Computed values

r2SCAN+D3(BJ) predicts that alpha-PbO2-type GeO2 (space group Pbcn) (remark: without LO-TO splitting) has a top zone-centre optical mode of 829 cm-1. When GeO2 (rutile, P42/mnm) is measured, the highest zone-centre phonon is 870 cm⁻¹ (single crystal, nonpolarized backscattering Raman).
DFT (PBEsol) predicts that In3Ga3AlP7 (space group R3m) (remark: without LO-TO splitting) has a top zone-centre optical mode of 446 cm-1.
DFT (r2SCAN) predicts that In5GaS8 (space group I-4) (-1% uniaxial strain along [110]) (remark: without LO-TO splitting) has a top zone-centre optical mode of 321 cm-1.
hybrid DFT (HSE06) gives HfTaNbC3 (space group P-3m1) (remark: without LO-TO splitting) a top zone-centre optical mode of 720 cm-1.
DFT (r2SCAN) predicts that GdTaO4 (space group P2/c) (+1.5% shear strain between [010] and [100]) (remark: without LO-TO splitting) has a top zone-centre optical mode of 808 cm-1.
DFT-LDA predicts that Nb3Mo (space group Fm-3m) (remark: without LO-TO splitting) has a top zone-centre optical mode of 248 cm-1.
hybrid DFT (HSE06) predicts that Cd1 Mg1 Pt1 Sb1 (space group F-43m) (remark: without LO-TO splitting) has a top zone-centre optical mode of 185 cm-1.
DFT (r2SCAN) gives Cs3 Cu1 F6 (space group P-1) (at 4 GPa) (remark: without LO-TO splitting) a top zone-centre optical mode of 532 cm-1.
r2SCAN+D3(BJ) predicts that Cd1 F6 Sn1 (space group P312) (remark: without LO-TO splitting) has a top zone-centre optical mode of 602 cm-1.
r2SCAN+D3(BJ) predicts that Pt2 S2 Se1 Te1 (space group Pm) (+1.5% [010]/[100] shear strain) (remark: without LO-TO splitting) has a top zone-centre optical mode of 307 cm-1.
DFT (PBEsol) gives La6MnZnN2 (space group I4/mmm) (+2.4% biaxial strain in the (110) plane) (remark: without LO-TO splitting) a top zone-centre optical mode of 344 cm-1.
PET-OMAD-S (machine-learned potential) gives Ag1 Cu1 S4 Tl2 (space group I-4) (remark: without LO-TO splitting) a top zone-centre optical mode of 281 cm-1.
DFT (PBEsol) predicts that Br1 Ca1 N1 Sr1 (space group P-3m1) (at the lattice parameters of SrCaNI) (remark: without LO-TO splitting) has a top zone-centre optical mode of 428 cm-1.
SevenNet-l3i5 (machine-learned potential) predicts that Co1 Fe3 Mn2 (space group P4/mmm) (at 5 GPa) (remark: without LO-TO splitting) has a top zone-centre optical mode of 421 cm-1.
hybrid DFT (HSE06) predicts that Al3 As2 In1 N2 (space group P3m1) (at 5 GPa) (remark: without LO-TO splitting) has a top zone-centre optical mode of 731 cm-1.
MACE-MPA-0 (machine-learned potential) predicts that Au1 Ca1 Ge1 Zn2 (space group I4mm) (remark: without LO-TO splitting) has a top zone-centre optical mode of 200 cm-1.
DFT (r2SCAN) gives S1 Sc2 Te1 (space group R3m) (-2% (11-20) biaxial strain) (remark: without LO-TO splitting) a top zone-centre optical mode of 358 cm-1.
PET-OMat-S (machine-learned potential) predicts that Bi1 Cd1 Sb1 Te1 (space group R3m) (remark: without LO-TO splitting) has a top zone-centre optical mode of 152 cm-1.
MACE-MPA-0 (machine-learned potential) gives rhombohedral BiFeO3 (space group R3c) (-1% (0001) biaxial strain) (remark: without LO-TO splitting) a top zone-centre optical mode of 540 cm-1. In experiments on unstrained BiFeO3 (R3c), the highest zone-centre phonon is 598.84 cm⁻¹ (E mode, highest Raman-active mode).
PET-OMAD-S (machine-learned potential) gives Cr1 Mo3 (space group Pm-3n) (remark: without LO-TO splitting) a top zone-centre optical mode of 290 cm-1.
DFT (r2SCAN) predicts that B1 Cl2 Cs1 O3 Zn2 (space group R32) (-1.5% (0001) biaxial strain) (remark: without LO-TO splitting) has a top zone-centre optical mode of 1280 cm-1.
MACE-MPA-0 (machine-learned potential) predicts that Al1 Cd1 Cu1 S3 (space group Cm) (+1% (001) biaxial strain) (remark: without LO-TO splitting) has a top zone-centre optical mode of 430 cm-1.
DFT (r2SCAN) gives I3 Li2 Tl1 (space group P-4m2) (at 3 GPa) (remark: without LO-TO splitting) a top zone-centre optical mode of 409 cm-1.
PET-MAD-S 1.6 (machine-learned potential) gives Cd1 Rh2 Zr3 (space group Fmmm) (remark: doubtful: it relaxed to a cell whose proportions differ from the given one's by over 8%; without LO-TO splitting) a top zone-centre optical mode of 226 cm-1.
PET-OMAD-S (machine-learned potential) predicts that Ga1 P1 Si1 (space group R3m) (remark: without LO-TO splitting) has a top zone-centre optical mode of 490 cm-1.
HSE12 gives Li2 Na1 Sb1 (space group Fm-3m) (remark: without LO-TO splitting) a top zone-centre optical mode of 306 cm-1.
DFT (PBEsol) gives As2 Cu2 Pb1 Sr1 (space group P-3m1) (remark: without LO-TO splitting) a top zone-centre optical mode of 211 cm-1.
DFT (PBEsol) gives Br2 Cl4 Cs2 Hf1 (space group C2/m) (+3% equibiaxial strain in (100), other strain components zero) (remark: without LO-TO splitting) a top zone-centre optical mode of 300 cm-1.
SevenNet-l3i5 (machine-learned potential) gives CaCuSn (space group P4/nmm) (remark: without LO-TO splitting) a top zone-centre optical mode of 157 cm-1.
DFT (PBEsol) predicts that TaIrGe (space group F-43m) (-2% biaxial strain in the (110) plane) (remark: without LO-TO splitting) has a top zone-centre optical mode of 225 cm-1.
DFT (PBEsol) gives Li3 Lu2 Sc1 Se6 (space group P-31m) (remark: without LO-TO splitting) a top zone-centre optical mode of 342 cm-1.
EAM (force field) gives γ-TiCu (space group P4/nmm) (+1.2% (100) biaxial strain) (remark: without LO-TO splitting) a top zone-centre optical mode of 266 cm-1.